TaRh$_2$Al in No. 123 / AM05 / atomic volume: 14.2 Å³ per atom
stannite-type CuMn$_2$InSe$_4$ in No. 121, (001) plane strained biaxially by -1.5% / DFT-HSE06 / atomic volume: 25.1 Å³ per atom
IrPd in No. 187 / PET-OMat-S (machine-learned potential) (remark: without LO-TO splitting) / maximum zone-center phonon frequency (no LO-TO splitting): 198 1/cm
Ta$_2$Mn$_2$Ir$_3$Rh in No. 69 / DFT-PBEsol (remark: doubtful: it relaxed to a cell whose proportions differ from the given one's by over 8%) / frequency of the lowest Γ-point optical mode (negative values denote imaginary frequencies): 76.12 1/cm
CsO (cesium peroxide) in No. 64, [010] axis strained uniaxially by +1.5% / DFT-PBEsol / atomic volume: 25.4 Å³ per atom; vs observed: unstrained CsO (Immm): volume 26.11 Å³/atom (diffraction)
CdPbN$_2$ in No. 122 / DFT-PBEsol / frequency of the lowest Γ-point optical mode (negative values denote imaginary frequencies): 82.81 1/cm
TaSn$_2$ in No. 140 / PET-OMat-S (machine-learned potential) / atomic volume: 22.9 Å³ per atom; vs observed: TaSn2 (Fddd): volume 22.04 Å³/atom (diffraction)
zinc-blende SiGe, (110) plane strained biaxially by -1.2% / DFT-r2SCAN / elastic strain energy: 4.094 meV atom⁻¹ / ⟨σ$_∥$⟩ (tension positive): -2.484 GPa
TaTiGe in I4/mmm / r²SCAN+rVV10 (remark: doubtful: it includes the strain energy of another functional's geometry) / E$_{form}$: -0.48 eV atom⁻¹
BeZn$_4$S$_5$ in No. 119, +2.4% (001) biaxial strain, out-of-plane dimension fixed / HISS / frequency of the lowest Γ-point optical mode (negative values denote imaginary frequencies): 75.62 1/cm
KNaAsH in No. 156 / DFT-r2SCAN / highest Γ-point phonon frequency of the simulation cell: 2038 1/cm
Al2B4As3PSb2 in Cm / PET-OMat-S (machine-learned potential) / atomic volume: 18.3 Å³ per atom
RbNaLi$_2$S$_2$ in No. 99 / DD-PBE0 / calculated bandgap energy: 4.16 eV
BaIn$_2$Ga$_2$ in No. 139, under 2 GPa pressure / MS1 / atomic volume: 24.9 Å³ per atom
Sr$_2$CaSnTeSe$_3$ in No. 6 / DFT-r2SCAN / mean high-frequency relative permittivity: 6.649 / n$_∞$ (orientational average): 2.579
SnSi$_3$ in No. 164, [0001] axis strained uniaxially by +1.5% / MS0 / atomic volume: 23.7 Å³ per atom
Y3SnAs4 in Pm-3m / DFT-PBEsol / incompressibility: 78 GPa
YScAl2N4 in C2/m / r²SCAN+D3(BJ)-ATM / frequency of the lowest Γ-point optical mode (negative values denote imaginary frequencies): 191.4 1/cm / mean high-frequency relative permittivity: 7.157 / n$_∞$ (orientational average): 2.675
F (fluorine) in No. 176, under 4 GPa pressure / DFT (LDA) (remark: without LO-TO splitting) / maximum zone-center phonon frequency (no LO-TO splitting): 973 1/cm
Sn3HfO8 in Cmmm / DFT-PBEsol / atomic volume: 12.3 Å³ per atom
CoNi7 in Fm-3m, on the lattice of CoIr7 / DFT-HSE06 / magnetic moment per atom: 1.14 μB per atom
PdTeSe in No. 14, [010] axis strained uniaxially by +1.6% / rVV10 (remark: without LO-TO splitting) / maximum zone-center phonon frequency (no LO-TO splitting): 179 1/cm
MnFeAl$_2$ in No. 123, (100) plane strained biaxially by +2% / PBEsol+DMFT / largest screened d-shell local moment in the paramagnetic phase: 2.341 Bohr magnetons / instantaneous d-shell moment (maximum over sites): 2.807 Bohr magnetons
RbSbCl$_3$F in No. 1 / DFT-PBEsol / E$_{form}$: -1.61 eV atom⁻¹